DFT results

Crystal  Symmetry  Case  Functional  Volume [Å³/atom]  experiment
Cr1 Cs1 N2  #227  -  r²SCAN  17.2  -
Ca2 O5 Pd2  #84  -  r²SCAN  12.9  -
Be1 Ge1 Te6 W2  #149  -  r2SCAN+rVV10  26.9  -
Cu1 In5 Sr1  #99  spin polarization neglected  r²SCAN  25.5  -
CmPS₃  #62  -  r2SCAN+rVV10  24.2  -
antipolar orthorhombic HfO₂  -  -  r²SCAN  11.1  volume = 11.04 Å³/atom (diffraction)
KNiO2  P-1  -  r²SCAN  14.7  -
O8 V2 Zn3  #64  -  r²SCAN  11.1  -
Ba2 Bi1 Co1 O5  #28  -  r2SCAN+U  16.6  -
Y4O5  P2  -  r2SCAN+rVV10  16.6  -
Cu1 F8 W1  #2  -  r2SCAN+rVV10  12.9  -
WMo2N6  Pm  -  r²SCAN  11.6  -
Al2 Fe1 Ru3  #164  -  r²SCAN  13.1  -
Na2Cd2OTe2  I4/mmm  -  r²SCAN  23.5  -
O5 Sr4 Zn1  #26  spin polarization neglected  r²SCAN  15.7  -
alpha-NbO2  I41/a  -  r2SCANh  11.7  volume = 11.68 Å³/atom (diffraction)
LiGd2HI4  Pmma  -  r²SCAN  28.6  -
Fe1 Ga1 Po2  #13  -  r²SCAN  31.5  -
Be4 Li1 P3  #8  -  r²SCAN  13.5  -
chalcopyrite In₀.₅Al₀.₅As  -  -  r²SCAN  25.4  -
Al2 B5  #63  -  r²SCAN  8.8  -
Ca3Si4  P63/m  -  r²SCAN  22.3  -
Ba2 Cu1 Se3  #129  -  r²SCAN  29.3  -
Co1 Fe3 Hf2  #194  -  revTPSS  13.6  -